DFT results

Rb₃PBr₆ [#225] (external pressure of 1 GPa) was studied in HSE06, where its calculated Eg^dir equals 3.303 eV.
Within SevenNet-l3i5 (machine-learned potential), Zr₃Si₃N₈ [#146] is found to have a lowest ω_opt(Γ) (< 0 if imaginary) of 118.5 1/cm.
In experiments on unstrained InN (cubic, F-43m), the density is 6.97 g/cm³ (X-ray). zinc blende indium(III) nitride (biaxial ε∥ = -3%, (001) plane) was studied in PBEsol, where its crystallographic density Dx equals 7.090 g cm⁻³, its average nearest-neighbor distance equals 2.142 angstrom, its minimum first-shell distance around In equals 2.142 angstrom, its first-shell In bond distance (max.) equals 2.142 angstrom and its relative change in the (001) interplanar spacing equals 3.875 %.
Measurements on unstrained CdHgO2 (C2/m) find a volume of 15.04 Å³/atom (diffraction). CdHgO₂ [#123] (biaxial ε∥ = +2.4%, (001) plane) was studied in PBE, where its volume per atom equals 15 Å^3/atom.
GaAlS3 [Imma] was studied in PBEsol, where its enthalpy of formation equals -0.7 eV per atom.
In₂Ga₂P₃As [#25] (uniaxial strain ε = -1% along [100]) was studied in LDA, where its volume per atom equals 23 Å^3/atom.
ZrMoN2 [P4/mmm] was studied in r2SCAN, where its volume per atom equals 11 Å^3/atom.
In the lab, LaCuOSe (P4/nmm) shows a hole mass of 1.6 m_e (1.7e+21 carriers per cm³, 298 K, Mg-doped, degenerate p-type, epitaxial film, free-carrier absorption). lanthanum copper oxyselenide (LaCuOSe) [#129] (under biaxial strain of -1.5% in the (110) plane, other dimensions fixed) was studied in PBEsol, where its mh* (harmonic average over directions) equals 0.556 m0, its total energy per atom referenced to zero strain equals 5.203 meV/atom and its average in-plane normal stress (+ tensile, − compressive) equals -3.127 GPa.